compound & space group & system & theory & atomic volume [Å³/atom] & measured \\
\hline
Be1 Mg1 P4 Pb1 Sn1 & No. 40 & - & r2SCAN meta-GGA & 22.9 & - \\
Al3 Hg2 Rh1 & No. 166 & under an applied pressure of 10 GPa & PET-OMat-S (machine-learned potential) & 16.4 & - \\
CO$_2$ phase I & - & under an applied pressure of 0.5 GPa & HSE06+D3 & 14.5 & CO2 (Pa-3) at ambient pressure: volume = 14.82 Å³/atom (150 K, diffraction) \\
C6H15Cl3CuN2O & Pna21 & at 1.5 GPa & r2SCAN+D3(BJ) & 8.9 & C6H15Cl3CuN2O (Pna21) at ambient pressure: volume = 9.76 Å³/atom (93 K, diffraction) \\